First-principles data

Task: estimate the r2SCAN result for Ti<sub>2</sub>W<sub>3</sub>N<sub>6</sub> (P6<sub>3</sub>/mcm, hexagonal) (ISPIN = 1).
Answer: volume 10.2 Å³ per atom

Q: What does r²SCAN+rVV10 give for Li<sub>4</sub>Hg<sub>29</sub>Mn<sub>2</sub>Se<sub>32</sub> (Cmm2, orthorhombic)?
A: The volume is 27.8 Å³ per atom.

Task: estimate the r2SCAN result for HfNiAl (Pnma, orthorhombic).
Answer: volume 15.5 Å³ per atom

Q: What does r²SCAN+rVV10 give for AuSn<sub>2</sub>Se<sub>4</sub> (R-3m, rhombohedral)?
A: The volume is 24.0 Å³ per atom.

Task: estimate the r2SCAN result for Y<sub>12</sub>ScMg<sub>45</sub> (R-3m, rhombohedral).
Answer: volume 24.9 Å³ per atom

Task: estimate the r²SCAN+rVV10 result for B2 ThTe.
Answer: volume 28.4 Å³ per atom
As measured, ThTe (Pm-3m) has a volume of 28.27 Å³/atom (diffraction).

Q: What does r2SCAN give for SrCa2SnTe4 (Fmm2)?
A: The volume is 34.1 Å³ per atom.

Task: estimate the r²SCAN+rVV10 result for Ag<sub>2</sub>MnSiSe<sub>4</sub> (Pmn2<sub>1</sub>, orthorhombic).
Answer: volume 24.3 Å³ per atom

Task: estimate the r2SCAN result for V<sub>4</sub>WMo<sub>3</sub>O<sub>22</sub> (Cc, monoclinic).
Answer: volume 13.1 Å³ per atom

Q: What does r2SCAN give for Sc<sub>2</sub>ON (Fd-3m, cubic)?
A: The volume is 11.2 Å³ per atom.

Task: estimate the SCAN result for TiIrO<sub>4</sub> (Cmmm, orthorhombic).
Answer: volume 10.5 Å³ per atom

Task: estimate the HSE06 result for K<sub>12</sub>SiTe<sub>3</sub>F<sub>10</sub> (Cmmm, orthorhombic).
Answer: volume 24.1 Å³ per atom